First-principles data

r²SCAN gives Ag3SbS2Se2 in C2 (remark: doubtful: the gap is so narrow that the bands may be inverted) an electron band mass of 0.07 m_e.

Experimentally, unstrained PtMn (P4/mmm) has an ordered moment of 4.3 μB (powder, for Mn, 295 K, neutron diffraction). HSE12 predicts that PtMn in Pm-3m (on the lattice of NiMn) has a DOS near E_F (about ±0.2 eV) of 0.238 states/eV per atom, a spin polarisation in the vicinity of the Fermi level of -10.91 % and a max. atomic spin moment m_s of 4.232 μB.

r²SCAN predicts that AlInB₂Sb₄ in Pmm2 has a formation energy of 0.27 eV atom⁻¹.

LDA predicts that TaPt2Cu in Pmmm has a DOS near E_F (about ±0.2 eV) of 0.470 states/eV per atom and a Fermi-surface average of v_F of 5.866 10⁵ m/s.